Ca2Al2Se5 [P-3m1] was studied in HSE06+D3, where its lattice parameter a equals 4.006 Å, its lattice parameter c equals 16.84 Å, its ρ_calc equals 3.754 g/cm3, its average nearest-neighbor distance ⟨dNN⟩ equals 2.526 Å, its minimum distance from Ca to its nearest neighbors equals 2.848 Å and its distance from calcium to the furthest atom in its first coordination sphere equals 2.911 Å.

Within DFT (r2SCAN), BaAu2AlGe [F222] is found to have a lattice parameter a of 6.429 Å, a b-axis length of 6.428 Å, a lattice parameter c of 11.17 Å, a ρ_calc of 9.076 g/cm3, an average nearest-neighbor distance ⟨dNN⟩ of 2.803 Å and a mean nearest-neighbour (NN) distance of aluminum for a coordination number of 4 of 2.617 Å.

Within DFT (r2SCAN), Ta4AlGe [I422] is found to have a lattice parameter a of 6.287 Å, a lattice parameter c of 5.111 Å, a ρ_calc of 13.53 g/cm3, an average nearest-neighbor distance ⟨dNN⟩ of 2.645 Å and a mean nearest-neighbour (NN) distance of aluminum for a coordination number of 10 of 2.663 Å.

high-temperature barium metasilicate was studied in DFT (PBEsol), where its lattice parameter a equals 4.552 Å, its b-axis length equals 5.572 Å, its lattice parameter c equals 12.45 Å, its ρ_calc equals 4.489 g/cm3, its average nearest-neighbor distance ⟨dNN⟩ equals 1.821 Å and its mean nearest-neighbour (NN) distance of silicon for a coordination number of 4 equals 1.643 Å. In the lab, it shows a = 4.58, b = 5.611, c = 12.431 Å (XRD, on the paper's own axes) and a density of 4.4 g/cm³.

Within DFT (PBEsol), Ge2STe [Cm] (+1% biaxial strain in the (001) plane) is found to have a lattice parameter a of 7.201 Å, a b-axis length of 4.021 Å, a lattice parameter c of 6.762 Å, a ρ_calc of 5.492 g/cm3, an average nearest-neighbor distance ⟨dNN⟩ of 2.584 Å and a minimum distance from Te to its nearest neighbors of 2.791 Å.

Within r²SCAN+rVV10, sodium tin bromide [No. 36] (+1% biaxial strain in the (010) plane) is found to have a lattice parameter a of 4.301 Å, a b-axis length of 20.25 Å, a lattice parameter c of 7.330 Å, a ρ_calc of 3.969 g/cm3, an average nearest-neighbor distance ⟨dNN⟩ of 2.860 Å and a minimum distance from Sn to its nearest neighbors of 2.715 Å.

BaSrIrGa [R3m] was studied in DFT (r2SCAN), where its lattice parameter a equals 4.359 Å, its lattice parameter c equals 25.58 Å, its ρ_calc equals 5.763 g/cm3 and its average nearest-neighbor distance ⟨dNN⟩ equals 2.897 Å.

Pt2HfSe5Te [No. 156] (-2.4% biaxial strain in the (0001) plane) was studied in r²SCAN+D3(BJ), where its lattice parameter a equals 3.686 Å, its lattice parameter c equals 17.85 Å, its ρ_calc equals 8.627 g/cm3, its average nearest-neighbor distance ⟨dNN⟩ equals 2.572 Å, its minimum distance from Hf to its nearest neighbors equals 2.651 Å and its distance from hafnium to the furthest atom in its first coordination sphere equals 2.657 Å.

Within DFT (PBEsol), SnGe4Se2Te3 [No. 8] is found to have a lattice parameter a of 7.317 Å, a b-axis length of 4.123 Å, a lattice parameter c of 16.98 Å, a ρ_calc of 6.212 g/cm3, an average nearest-neighbor distance ⟨dNN⟩ of 2.753 Å and a β (conventional cell) of 97.49 deg.

Co3MnB2 [No. 42] was studied in DFT (r2SCAN), where its lattice parameter a equals 4.193 Å, its b-axis length equals 7.172 Å, its lattice parameter c equals 7.079 Å, its ρ_calc equals 7.905 g/cm3, its average nearest-neighbor distance ⟨dNN⟩ equals 2.124 Å and its mean nearest-neighbour (NN) distance of manganese for a coordination number of 15 equals 2.482 Å.

AlCoVLi [No. 216] was studied in hybrid DFT (HSE06), where its lattice parameter a equals 5.689 Å, its ρ_calc equals 5.189 g/cm3, its average nearest-neighbor distance ⟨dNN⟩ equals 2.463 Å and its mean nearest-neighbour (NN) distance of vanadium for a coordination number of 8 equals 2.463 Å.

α′-gallium(III) sulfide [No. 9] (-0.5% uniaxial strain along [010]) was studied in hybrid DFT (HSE06), where its lattice parameter a equals 11.35 Å, its b-axis length equals 6.466 Å, its lattice parameter c equals 7.080 Å, its ρ_calc equals 3.519 g/cm3, its average nearest-neighbor distance ⟨dNN⟩ equals 2.249 Å and its minimum distance from Ga to its nearest neighbors equals 2.203 Å. When Ga2S3 (Cc) is measured, a = 11.121, b = 6.409, c = 7.012 Å (powder, synchrotron X-ray diffraction, on the paper's own axes). When unstrained Ga2S3 (Cc) is measured, the density is 3.65 g/cm³ (298 K).

Ta3Cu2 [I4/mmm] was studied in DFT (r2SCAN), where its lattice parameter a equals 3.259 Å, its lattice parameter c equals 14.65 Å, its ρ_calc equals 14.29 g/cm3 and its average nearest-neighbor distance ⟨dNN⟩ equals 2.677 Å.

Within DFT (r2SCAN), Ba3S2Se [No. 164] is found to have a lattice parameter a of 4.592 Å, a lattice parameter c of 11.26 Å, a ρ_calc of 4.485 g/cm3 and an average nearest-neighbor distance ⟨dNN⟩ of 3.236 Å.

AlInCl6 [No. 5] was studied in HSE06+D3, where its lattice parameter a equals 6.225 Å, its b-axis length equals 10.78 Å, its lattice parameter c equals 6.386 Å, its ρ_calc equals 2.901 g/cm3, its average nearest-neighbor distance ⟨dNN⟩ equals 2.353 Å and its β (conventional cell) equals 108.7 deg.

PdV2 [No. 129] was studied in DFT (r2SCAN), where its lattice parameter a equals 2.971 Å, its lattice parameter c equals 9.384 Å, its ρ_calc equals 8.353 g/cm3, its average nearest-neighbor distance ⟨dNN⟩ equals 2.569 Å, its minimum distance from Pd to its nearest neighbors equals 2.582 Å and its distance from palladium to the furthest atom in its first coordination sphere equals 2.986 Å.

Within DFT (r2SCAN), MgTlF3 [Pm-3m] (at 8 GPa) is found to have a lattice parameter a of 3.970 Å, a ρ_calc of 7.583 g/cm3, an average nearest-neighbor distance ⟨dNN⟩ of 2.149 Å, a minimum distance from F to its nearest neighbors of 1.985 Å, a distance from fluorine to the furthest atom in its first coordination sphere of 1.985 Å and a relative volume change of -7.907 %.

Within DFT (r2SCAN), lead hafnate [No. 161] is found to have a lattice parameter a of 5.842 Å, a lattice parameter c of 14.46 Å, a ρ_calc of 10.11 g/cm3, an average nearest-neighbor distance ⟨dNN⟩ of 2.124 Å and a mean nearest-neighbour (NN) distance of lead for a coordination number of 6 of 2.627 Å.

PbBaBO3Br [No. 143] (-2.4% biaxial strain in the (0001) plane) was studied in DFT (r2SCAN), where its lattice parameter a equals 4.994 Å, its lattice parameter c equals 7.353 Å, its ρ_calc equals 5.053 g/cm3, its average nearest-neighbor distance ⟨dNN⟩ equals 1.955 Å, its minimum distance from Ba to its nearest neighbors equals 2.557 Å and its distance from barium to the furthest atom in its first coordination sphere equals 2.557 Å.

Within DFT (PBEsol), InBSb2 [P-4m2] (-1.6% uniaxial strain along [001]) is found to have a lattice parameter a of 4.076 Å, a lattice parameter c of 6.073 Å, a ρ_calc of 6.074 g/cm3, an average nearest-neighbor distance ⟨dNN⟩ of 2.460 Å, a minimum distance from In to its nearest neighbors of 2.743 Å and a distance from indium to the furthest atom in its first coordination sphere of 2.743 Å.

Li2AgIn [F-43m] was studied in DFT (r2SCAN), where its lattice parameter a equals 6.544 Å, its ρ_calc equals 5.607 g/cm3 and its average nearest-neighbor distance ⟨dNN⟩ equals 2.834 Å. As measured, Li2AgIn (F-43m) has a = 6.58 Å (X-ray powder diffraction).

ThSi2-type YSi2 [I41/amd] (+0.5% biaxial strain in the (001) plane) was studied in DFT (r2SCAN), where its lattice parameter a equals 3.997 Å, its lattice parameter c equals 14.45 Å, its ρ_calc equals 4.175 g/cm3, its average nearest-neighbor distance ⟨dNN⟩ equals 2.586 Å, its minimum distance from Y to its nearest neighbors equals 3.068 Å and its distance from yttrium to the furthest atom in its first coordination sphere equals 3.138 Å. Experiment gives unstrained YSi2 (alpha-ThSi2 type, I41/amd) a = 4.04, c = 13.42 Å. Experiment gives unstrained YSi2 (tetragonal, I41/amd) a density of 4.39 g/cm³ (theoretical density).

Within DFT (r2SCAN), GaCo2Y3 [No. 123] (-2.25% biaxial strain in the (001) plane) is found to have a lattice parameter a of 3.373 Å, a lattice parameter c of 10.67 Å, a ρ_calc of 6.214 g/cm3, an average nearest-neighbor distance ⟨dNN⟩ of 2.934 Å, a minimum distance from Y to its nearest neighbors of 2.890 Å and a distance from yttrium to the furthest atom in its first coordination sphere of 3.382 Å.

Al3Ga2P5 [No. 160] was studied in DFT (r2SCAN), where its lattice parameter a equals 3.867 Å, its lattice parameter c equals 47.35 Å, its ρ_calc equals 3.049 g/cm3 and its average nearest-neighbor distance ⟨dNN⟩ equals 2.366 Å.

CsNbCl6 [R-3] (at 8 GPa) was studied in hybrid DFT (HSE06), where its lattice parameter a equals 8.783 Å, its lattice parameter c equals 8.224 Å, its ρ_calc equals 3.976 g/cm3, its average nearest-neighbor distance ⟨dNN⟩ equals 2.450 Å, its minimum distance from Nb to its nearest neighbors equals 2.323 Å and its distance from niobium to the furthest atom in its first coordination sphere equals 2.323 Å.

Within DFT (r2SCAN), MgZnSSe [R3m] (-1.5% biaxial strain in the (10-10) plane) is found to have a lattice parameter a of 4.028 Å, a lattice parameter c of 38.78 Å, a ρ_calc of 3.723 g/cm3, an average nearest-neighbor distance ⟨dNN⟩ of 2.401 Å, a minimum distance from Se to its nearest neighbors of 2.429 Å and a distance from selenium to the furthest atom in its first coordination sphere of 2.554 Å.

Within DFT (r2SCAN), In4NPAs2 [No. 82] is found to have a lattice parameter a of 5.796 Å, a lattice parameter c of 11.40 Å, a ρ_calc of 5.670 g/cm3, an average nearest-neighbor distance ⟨dNN⟩ of 2.357 Å and a mean nearest-neighbour (NN) distance of arsenic for a coordination number of 4 of 2.640 Å.

Within DFT (r2SCAN), Ga3In2P4Sb [No. 160] (-1.6% biaxial strain in the (0001) plane) is found to have a lattice parameter a of 4.017 Å, a lattice parameter c of 50.54 Å, a ρ_calc of 4.828 g/cm3, an average nearest-neighbor distance ⟨dNN⟩ of 2.423 Å, a minimum distance from In to its nearest neighbors of 2.504 Å and a distance from indium to the furthest atom in its first coordination sphere of 2.559 Å.

Within r²SCAN+D3(BJ), TiZr2SSe5 [No. 8] is found to have a lattice parameter a of 13.77 Å, a b-axis length of 3.690 Å, a lattice parameter c of 8.798 Å, a ρ_calc of 5.076 g/cm3, an average nearest-neighbor distance ⟨dNN⟩ of 2.575 Å and a β (conventional cell) of 105.9 deg.

Pb3SnS3Se [No. 47] was studied in DFT (r2SCAN), where its lattice parameter a equals 4.236 Å, its b-axis length equals 5.986 Å, its lattice parameter c equals 8.473 Å, its ρ_calc equals 7.076 g/cm3 and its average nearest-neighbor distance ⟨dNN⟩ equals 2.969 Å.

Ga2In2AsP2Sb [No. 3] (+1% biaxial strain in the (100) plane) was studied in DFT (r2SCAN), where its lattice parameter a equals 5.819 Å, its b-axis length equals 5.991 Å, its lattice parameter c equals 5.949 Å, its ρ_calc equals 5.027 g/cm3, its average nearest-neighbor distance ⟨dNN⟩ equals 2.500 Å and its minimum distance from In to its nearest neighbors equals 2.580 Å.

GaIn3As4 [No. 115] (+1.5% biaxial strain in the (110) plane) was studied in DFT (r2SCAN), where its lattice parameter a equals 4.237 Å, its lattice parameter c equals 12.21 Å, its ρ_calc equals 5.412 g/cm3, its average nearest-neighbor distance ⟨dNN⟩ equals 2.595 Å, its minimum distance from As to its nearest neighbors equals 2.516 Å and its distance from arsenic to the furthest atom in its first coordination sphere equals 2.648 Å.